First-principles data

DFT (r2SCAN) run on Al₂CuS₄ (Fd3̄m) (remark: the magnetic order is undecided) finished: net moment = 0.0 μB/atom
r2SCAN+rVV10 run on Zn₃SeS₂ (Cc) finished: energy of formation = -0.9 eV/atom
DFT (r2SCAN) run on Li4BeF6 (Cc) finished: energy of formation = -3.2 eV/atom
DFT (r2SCAN) run on Pt₇Mn₃ (C2/m) finished: shear modulus = 85 GPa, Young's modulus = 224 GPa
r2SCAN+rVV10 run on Bi₅LaO₉ (Cm) finished: net moment = 0.0 μB/atom
DFT (r2SCAN) run on Co2C (Pnnm) finished: density = 7.98 g/cm³, energy above competing phases = 251 meV/atom, cohesive energy = 5.44 eV/atom, states at Fermi level = 0.46 per eV per atom; vs experimental value: density 7.76 g/cm³
hybrid DFT (HSE06) run on CrPdO₄ (Cmmm) finished: calculated least direct gap = 1.75 eV, calculated band gap with spin-orbit coupling = 1.48 eV
hybrid DFT (HSE06) run on Na2AuBi (Cmcm) finished: calculated least direct gap = 0.67 eV, calculated band gap with spin-orbit coupling = 0.41 eV
PBEsol+DMFT at 600 K with a fixed double counting run on MnTmSi (Pnma) (remark: 4f levels left out; 4f moments left out) finished: magnetic ions' share of the states at the poorer edge of the gap by DMFT, taken as 0 if there is no gap or a wide band sets it = 0.00 %, mean lasting moment of the Mn atoms by DMFT = 3.04 μB
DFT (r2SCAN) run on B2 AuMg (Pm3̄m), (110) surface plane finished: work function = 4.1 eV
r2SCAN+rVV10, at 300 K with vibrations run on Bi₂Mg₂Sr (P3̄m1) finished: volume at 300 K with vibrations by r2SCAN = 32.08 Å³ per atom
derived from r2SCAN and from the RPA on formation and cohesion (on r2SCAN's orbitals) run on ordered Ga₀.₇₅Al₀.₂₅N (Pmn2₁) finished: excess of the RPA's formation energy over the functional's = 0.02 eV per atom
DFT (r2SCAN) run on SrNbO3 (Pnma) finished: net moment = 0.0 μB/atom
hybrid DFT (HSE06) run on CdZr(PO4)2 (C2/m) finished: energy of formation = -2.5 eV/atom
DFT (r2SCAN) run on Na10O3Cl4 (I4/mmm) finished: density = 2.21 g/cm³, energy above competing phases = 11 meV/atom, cohesive energy = 3.13 eV/atom
hybrid DFT (HSE06) run on Ge₃Te₂Se (P3̄m1) finished: calculated least direct gap = 0.42 eV
DFT (r2SCAN) run on Ca₂H₃Cl (P3̄m1) finished: shear modulus = 31 GPa, Young's modulus = 76 GPa
r2SCAN+rVV10 run on vacancy-ordered double perovskite Rb2TeCl6 (Fm-3m) finished: net moment = 0.0 μB/atom
DFT (r2SCAN) run on InRhLa (P6̄2m) finished: bulk modulus = 90 GPa
DFT (r2SCAN) run on FeSb₂ (Pnnm) finished: bulk modulus = 82 GPa; vs experimental value: bulk modulus 84 GPa (orthorhombic marcasite-type, high-pressure compression experiment)
DFT (r2SCAN) run on NiCaGe (P4/nmm) finished: net moment = 0.0 μB/atom
DFT (r2SCAN) run on FeMg₂BiO₆ (R3) finished: volume = 11 Å³/atom
DFT (r2SCAN) run on Co₇Si (Fm3̄m) finished: net moment = 1.4 μB/atom
DFT (r2SCAN) run on SnMn (P4/nmm) finished: shear modulus = 33 GPa, Young's modulus = 82 GPa
DFT (r2SCAN) run on Tl2WCl6 (I4/mmm) finished: shear modulus = 8 GPa, Young's modulus = 22 GPa
r2SCAN+rVV10 run on Bi₂SeS₂ (R3̄m) finished: bulk modulus = 35 GPa
DFT (r2SCAN) run on In₄Pd₁₅Zr (P4/mmm) finished: energy of formation = -0.6 eV/atom
DFT (r2SCAN) run on B2 AlOs finished: shear modulus = 134 GPa, Young's modulus = 343 GPa
DFT (r2SCAN) run on Cs₃OBr (Pm3̄m) finished: bulk modulus = 17 GPa
DFT (r2SCAN) run on Mn₄YBaP₄ (P4/mmm) finished: largest atomic moment = 3.33 μB, magnetisation = 0.00 T, size of the spin polarisation at Fermi level = 0.00 %, lead of parallel spins over the best other order = -195 meV per magnetic atom
hybrid DFT (HSE06) run on K₂TeBr₄ (I4/mmm) finished: calculated band gap = 2.6 eV
derived from the RPA on formation and cohesion (on r2SCAN's orbitals) run on H-LaBO₃ (P2₁/m) finished: formation energy per O atom by the RPA = -5.51 eV